formula, symmetry, system, theory, remark, result, measured
beta-Pt3Nb, -, -2.4% biaxial strain in the (010) plane, PET-OMat-S (machine-learned potential), -, V/N 15.6 Å^3/atom, unstrained Pt3Nb (P21/m): volume 15.35 Å³/atom (diffraction)
AlCoRhMn, No. 216, -, PBEsol, -, formation energy -0.46 eV/atom, -
TaNbPd3, P4mm, -, vdW-DF-C09, -, calculated VBM–CBM gap 0.00 eV, -
KNCO, No. 160, -, vdW-DF-cx, doubtful, directional harmonic mean hole mass ⟨1/m_h*⟩⁻¹ 2.546 m_0, -
MgCdPt4Ga2, Cmmm, -, r2SCAN, -, V/N 15.4 Å^3/atom, -
BiNiPd6, No. 123, +1% uniaxial strain along [001], PBEsol, -, N(E) within ~0.2 eV of E_F 1.439 states/eV per atom; electron spin polarization in an energy window around E_F -42.18 %; maximum spin magnetic moment on a single atom 0.708 μB; MAE per unit volume (positive for easy-axis anisotropy) -0.602 MJ/m³; element-resolved orbital moment for the most magnetic element 0.093 μB; strain energy E_s 0.289 meV atom⁻¹, -
Nb2BiN6, C2/m, -, r2SCAN, -, V/N 13.8 Å^3/atom, -
HgZn2MgS4, No. 82, -, TM, -, directional harmonic mean hole mass ⟨1/m_h*⟩⁻¹ 0.406 m_0, -
GaBAl3O8, Cm, -, PBEsol, -, V/N 9.6 Å^3/atom, -
RhIrV2, No. 65, +3.6% shear strain between [100] and [001], LDA, -, calculated VBM–CBM gap 0.00 eV, -
K2NbBr2I4, I4/mmm, -, SevenNet-0 (machine-learned potential), doubtful: it relaxed to a cell whose proportions differ from the given one's by over 8%; without LO-TO splitting, maximum zone-center phonon frequency (no LO-TO splitting) 231 cm^-1, -
MgAlBr6, Fm-3m, -, MACE-MPA-0 (machine-learned potential), without LO-TO splitting, maximum zone-center phonon frequency (no LO-TO splitting) 233 cm^-1, -
YGe2TaO8, No. 119, -, PBEsol, -, V/N 11.9 Å^3/atom, -
NbMoCN, No. 12, -, LDA, doubtful: it includes the strain energy of another functional's geometry, formation energy -0.76 eV/atom, -
CrCaF6, No. 166, -, LDA+SOC, -, magnetic moment per atom 0.25 Bohr magnetons per atom, -
Co6W7, No. 166, -2.4% biaxial strain in the (10-10) plane, EAM (force field), -, strain energy E_s 19.64 meV atom⁻¹; mean in-plane stress (negative in compression) -9.543 GPa, -
ZnRb2S2, No. 72, -, HSE06, doubtful: it includes the strain energy of another functional's geometry, formation energy -1.15 eV/atom, -
Zn2SmGe2, No. 139, on the lattice of SmAg2Ge2, PBEsol, -, calculated VBM–CBM gap 0.00 eV, -
titanium nitride bromide, No. 166, -, LDA, -, effective mass of electrons 1.34 m_0, -
Hf2SnC MAX phase, P63/mmc, -, PBEsol, -, formation energy -0.86 eV/atom, -
Pd6FeSb, No. 123, -1.5% biaxial strain in the (001) plane, r2SCAN, -, N(E) within ~0.2 eV of E_F 0.537 states/eV per atom; electron spin polarization in an energy window around E_F -46.81 %; maximum spin magnetic moment on a single atom 3.581 μB, -
Hf4Ru5Zn, P4/mmm, at 15 GPa, r2SCAN, -, N(E) within ~0.2 eV of E_F 0.305 states/eV per atom, -
Co4TiGe3, No. 139, -, AM05, -, N(E) within ~0.2 eV of E_F 0.952 states/eV per atom; electron spin polarization in an energy window around E_F -48.59 %; maximum spin magnetic moment on a single atom 0.600 μB, -
CuNiCo2, No. 11, -3% uniaxial strain along [100], PET-OMat-S (machine-learned potential), -, strain energy E_s 6.835 meV atom⁻¹; longitudinal stress in uniaxial tension (+) or compression (−) -6.512 GPa, -
VNbTi2Si4, No. 47, -, r2SCAN, -, N(E) within ~0.2 eV of E_F 0.504 states/eV per atom, -
Cu3CrLa2P4, No. 115, on the lattice of La2CrIr3P4, r2SCAN, -, magnetic moment per atom 0.47 Bohr magnetons per atom, -
Mg2SOCl2, No. 5, -, r²SCAN+D3(BJ), doubtful, effective mass of electrons 0.49 m_0, -
TiPb2O4, No. 139, on the lattice of Ca2TiO4, HSE03, -, calculated VBM–CBM gap 1.75 eV, -
Ni3Ti2, No. 63, "+3% uniaxial strain along [100], other dimensions held", r2SCAN, -, nearest-neighbor distance averaged over all atoms 2.467 Å; min. Ni–1NN distance 2.440 Å; longest center-to-vertex distance in the Ni coordination polyhedron 2.849 Å, -
In4Ag5Ni, No. 12, +2.4% biaxial strain in the (001) plane, HSEsol, -, N(E) within ~0.2 eV of E_F 0.359 states/eV per atom; mean in-plane stress (negative in compression) 2.209 GPa, -
VCo, No. 221, -1% uniaxial strain along [110], PBEsol+DMFT, -, long-time d-shell moment in the paramagnet (maximum over sites) 0.727 μB; maximum instantaneous local moment of a d shell 1.953 μB; quasiparticle mass enhancement 2.015, -
brownmillerite barium indate, -, -1% uniaxial strain along [010], PBEsol, -, V/N 16.7 Å^3/atom, unstrained Ba2In2O5 (Ima2): volume 16.97 Å³/atom (diffraction)